crystal  symmetry  system  method  remark  result  experiment
cubic Li₃Pb  Fm3̄m, no. 225  -  revPBE+D3(BJ)  -  density of states within about 0.2 eV of the Fermi level 0.288 states/eV per atom; mean Fermi velocity 8.987 10⁵ m/s; shear modulus (Hill average) 21.84 GPa; Young's modulus (Hill average) 53.17 GPa; elastic constant C11 43.38 GPa; elastic constant C12 25.34 GPa  -
rhombohedral LiMoN₂  R3m, no. 160  biaxially strained by +2% in the (101̄0) plane, cell otherwise fixed  DFT (PBE)  -  mean distance to the nearest neighbour 2.101 Å; shortest distance from N to its first shell of neighbours 2.073 Å; longest distance from N to its first shell of neighbours 2.445 Å  -
trigonal GeSi₂C₃  P3m1, no. 156  -  PET-OMAD-S (machine-learned potential)  doubtful: it includes the strain energy of another functional's geometry  formation energy 0.52 eV/atom  -
trigonal WMoSTe₃  P3m1, no. 156  [11̄00] axis strained uniaxially by +1%  HSE06@PBE  -  calculated smallest direct gap 1.088 eV  -
carbon  -  isolated sheet, uniaxial strain ε_yy = +2%, y in-plane and ⊥ shortest lattice vector  GFN1-xTB (tight binding)  -  energy relative to the unstrained cell 11.00 meV/atom; uniaxial stress, positive in tension 6.689 N/m  -
anti-CdCl2-type cesium monoxide  -  under biaxial strain of -1.2% in the (0001) plane  r2SCAN meta-GGA  -  strain normal to the (0001) plane 1.413 %  -
tetragonal germanium oxide  -  -  DFT-LDA  doubtful  energy relative to the Fd-3m structure -309.6 meV/atom  -
hexagonal NaAu₅  P6/mmm, no. 191  -  PET-OMat-S (machine-learned potential)  -  volume 21.1 Å³/atom  -
rhombohedral MgHgTe₂  R3m, no. 160  -  SevenNet-l3i5 (machine-learned potential)  -  volume 36.0 Å³/atom  -
Na2PbZnBr6  P4/mmm  at 1.5 GPa  DFT (PBE)  -  lattice constant a 5.629 Å; lattice constant c 10.75 Å; density 3.888 g/cm³; mean distance to the nearest neighbour 2.806 Å; mean distance from the Na site to its 12 nearest neighbours 3.893 Å  -
trigonal CaCd₂P₂  P3̄m1, no. 164  +1.6% [112̄0] uniaxial strain, lateral dimensions fixed  DFT (PBEsol)  doubtful  mean electronic relative permittivity 12.34; long-wavelength refractive index (mean over directions) 3.513  -
monoclinic TaMoC₂  C2/m, no. 12  -  r2SCAN meta-GGA  -  mean distance from the Mo site to its 6 nearest neighbours 2.217 Å  -
tetragonal distrontium iridium tetroxide  I4/mmm, no. 139  -  LDA+U  -  calculated band gap 0.00 eV  Sr2IrO4 (layered perovskite, K2NiF4 type, I41/acd): band gap = 0.7 eV (77 K, scanning tunnelling spectroscopy)
trigonal MgZnO₂  P3m1, no. 156  under biaxial strain of +0.8% in the (0001) plane  HSE06+D4  -  calculated smallest direct gap 3.078 eV  MgZnO2 (alloy, P63mc): band gap = 4.5 eV (film)
trigonal ScGaN₂  P3m1, no. 156  +5.4% [112̄0]/[0001] shear strain  DFT (PBEsol)  -  hole mass (harmonic mean over directions) 0.964 m_e; energy relative to the unstrained cell 6.372 meV/atom; shear stress 2.941 GPa  -
Tm2HfV2Sb6  Pmmn  -  DFT (PBE)  -  formation energy -0.48 eV/atom  -